Compound; Space group; System; Theory; Remark; Result; experiment
K2MgZrO4; F-43m; -; MACE-MPA-0 (machine-learned potential); without LO-TO splitting; highest zone-center phonon 837 cm⁻¹; -
ZnSiN2; R3m; -; PET-OMat-S (machine-learned potential); without LO-TO splitting; highest zone-center phonon 986 cm⁻¹; -
ordered GaP0.5As0.5; Cm; -; MACE-MPA-0 (machine-learned potential); -; volume 22.2 Å³ per atom; -
PtTiN2; R-3m; at 15 GPa; PBE; -; "density of states within about 0.2 eV of the Fermi level 0.672 states/eV per atom; mean Fermi velocity 3.607 10⁵ m/s"; -
W6CdPbSe6; P-6; -; PET-OMat-S (machine-learned potential); without LO-TO splitting; highest zone-center phonon 229 cm⁻¹; -
HfWTi2O8; Imm2; -0.8% uniaxial strain along [010]; r2SCAN; -; magnetic moment 0.17 μB per atom; -
Sc3In2AlN6; P3m1; -; AM05; -; calculated smallest direct gap 1.609 eV; -
Pb5Ge2Si5; Pmm2; on the lattice of Sn5Ge2Si5; PBE; -; density of states within about 0.4 eV of the Fermi level 0.159 states/eV per atom; -
ordered Ga0.5Al0.5N; P3m1; +4.5% biaxial strain in the (0001) plane; PBEsol; -; "hole mass (harmonic mean over directions) 0.531 m_e; energy relative to the unstrained cell 54.80 meV/atom; mean in-plane stress, positive in tension 16.67 GPa"; -
TiF2Cl2; Cmmm; -1% biaxial strain in the (010) plane; r2SCAN+D3(BJ); -; "energy relative to the unstrained cell 2.984 meV/atom; mean in-plane stress, positive in tension -1.860 GPa"; -
ZrPtS2Se2; P2/m; -; GFN1-xTB (tight binding); doubtful: it relaxed to a cell whose proportions differ from the given one's by over 8%; volume 20.6 Å³ per atom; -
HfTa5C6; P-3m1; -; revTPSS; -; density of states within about 0.4 eV of the Fermi level 0.289 states/eV per atom; -
ScGa3O6; R3; -; MACE-MPA-0+D3(BJ) (machine-learned potential); -; "elastic constant C44 71.44 GPa; Poisson's ratio (Hill average) 0.319; longitudinal speed of sound in a polycrystal 7.208 km/s; transverse speed of sound in a polycrystal 3.713 km/s; elastic Debye temperature 569.3 K"; -
NbMoS4; P-6m2; +0.75% uniaxial strain along [11-20]; PBE+D3(BJ); -; "density of states within about 0.2 eV of the Fermi level 0.433 states/eV per atom; energy relative to the unstrained cell 0.484 meV/atom; uniaxial stress, positive in tension 1.345 GPa"; -
ZrNiSi2; Pmn21; +1.5% biaxial strain in the (100) plane; PBE; -; "density of states within about 0.2 eV of the Fermi level 0.294 states/eV per atom; energy relative to the unstrained cell 4.379 meV/atom; mean in-plane stress, positive in tension 3.081 GPa"; -
GaAl2P3; C222; -; PBEsol; -; hole mass (harmonic mean over directions) 0.299 m_e; -
ordered Hf0.5Zr0.5Se2; I-4m2; -3% uniaxial strain along [001]; PBEsol; -; calculated band gap 0.00 eV; -
Pd2Ni2AuIn5; Pm; +1% biaxial strain in the (001) plane; PBEsol; -; "lattice constant a 5.435 Å; lattice constant b 4.436 Å; lattice constant c 7.615 Å; density 9.960 g/cm³; mean distance to the nearest neighbour 2.663 Å; shortest distance from Ni to its first shell of neighbours 2.608 Å"; -
Gd8CoAl3; P63mc; -; PBE+U; -; "lattice constant a 10.38 Å; lattice constant c 6.883 Å"; -
NbW3S8; P-6m2; -2% biaxial strain in the (0001) plane; PBE+D3(BJ); -; volume 17.1 Å³ per atom; -
RuSi2; Fm-3m; -; PBE; without LO-TO splitting; highest zone-center phonon 252 cm⁻¹; -
bcc Nb; -; -; MACE-MPA-0 (machine-learned potential); -; volume 18.2 Å³ per atom; volume = 17.98 Å³/atom (diffraction)
CaZnO2; C2/m; -; PBEsol; -; "lowest optical phonon at the zone centre (negative if imaginary) -93.37 cm⁻¹; mean electronic relative permittivity 4.507; long-wavelength refractive index (mean over directions) 2.123"; -
ZrMoN2; P-6m2; +0.5% uniaxial strain along [1-100]; SCAN; -; "density of states within about 0.2 eV of the Fermi level 0.446 states/eV per atom; mean Fermi velocity 2.659 10⁵ m/s"; -
Ag6Cl5I; Cmmm; -; HSE03; -; calculated band gap 1.79 eV; -
YGa3O6; R3; on the lattice of InGa3O6; PBE; -; "mean distance to the nearest neighbour 1.970 Å; mean distance from the Y site to its 6 nearest neighbours 2.277 Å"; -
AuGaO2; R3m; -; LDA; doubtful: it includes the strain energy of another functional's geometry; formation energy -0.82 eV per atom; -
SrAl2HfO6; R32; at 4 GPa; PBEsol; -; calculated band gap 3.90 eV; -
ordered Sn0.2Ge0.4Si0.4; R3m; -; PBE; -; density of states within about 0.2 eV of the Fermi level 0.051 states/eV per atom; -
ordered Hf0.75Ti0.25O2; I-42m; +2.4% uniaxial strain along [110]; PET-MAD-S 1.6 (machine-learned potential); -; volume 10.9 Å³ per atom; -
Sr2CrPbO6; Fm-3m; -; LDA; -; magnetic moment 0.20 μB per atom; -
CdSiAsBr; P3m1; -; rev-vdW-DF2; doubtful: the average over energy may be far from the value at the Fermi level itself, and can even change the other way; density of states within about 0.2 eV of the Fermi level 0.158 states/eV per atom; -